Task: estimate the HSE06 result for AlGeO3 (space group P-31m).
Answer: V/N 12 Å³/atom

Task: estimate the HSE06 result for YSc(BO3)2 (space group R-3).
Answer: V/N 11 Å³/atom

Q: What does r²SCAN give for DyNiIn (space group P-62m)?
A: The V/N is 20 Å³/atom.

Task: estimate the r²SCAN result for MoCr7 (space group R-3m).
Answer: V/N 13 Å³/atom

Q: What does r2SCANh give for GaO (space group Imm2)?
A: The V/N is 15 Å³/atom.

Q: What does PBEsol give for ZnTi5N6 (space group C2/m)?
A: The V/N is 9 Å³/atom.

Q: What does r2SCAN+rVV10 give for KGaTe2 (space group I-42d)?
A: The V/N is 35 Å³/atom.

Q: What does r2SCAN+U give for Mn3Cr2Si3O12 garnet?
A: The V/N is 10 Å³/atom.
As measured, it has a volume of 10.22 Å³/atom (diffraction).

Task: estimate the r²SCAN result for Fe3GaC (space group R-3m).
Answer: V/N 11 Å³/atom

Task: estimate the r²SCAN result for Mn3Co20B6 (space group Fm-3m).
Answer: V/N 10 Å³/atom

Task: estimate the r²SCAN result for Fe6Ga2B (space group Fm-3m).
Answer: V/N 12 Å³/atom

Task: estimate the r²SCAN result for SrAl2Si2O8 (space group C2/c).
Answer: V/N 14 Å³/atom